DFT results

Compound & Space group & Case & Theory & Remark & Result & measured \\
\hline
trigonal Pb$_2$CGe & #156 & - & GGA-PBEsol & - & density ρ 8.439 g/cm3; average nearest-neighbour interatomic distance 2.416 angstrom; lattice parameter a 4.022 angstrom; cell parameter along the c axis 7.011 angstrom; mean distance between the Pb site and its first-shell neighbors 2.381 angstrom & - \\
rutile SnO2 & P42/mnm & +1% uniaxial strain along [001] & GGA-PBEsol & - & average transverse strain -0.364 % & - \\
trigonal MgGeO$_2$ & #156 & - & GGA-PBE & doubtful & hole conductivity effective mass (directional harmonic mean) 3.784 m_0 & - \\
cubic copper & #225 & - & GGA-PBEsol & - & c$_{44}$ 91.71 GPa; Hill-averaged Poisson ratio 0.341; aggregate compressional wave velocity V$_P$ 5.111 km s⁻¹; shear sound speed (polycrystalline) 2.511 km s⁻¹; Θ$_D$ (elastic) 373.5 K & C44 75.3 GPa (cubic, single crystal, 298 K, adiabatic), Poisson's ratio 0.343 (rolled), longitudinal speed of sound 5 km/s (298 K), transverse speed of sound 2.326 km/s (fcc, resonant ultrasound spectroscopy), Debye temperature 315 K (fcc, 298 K) \\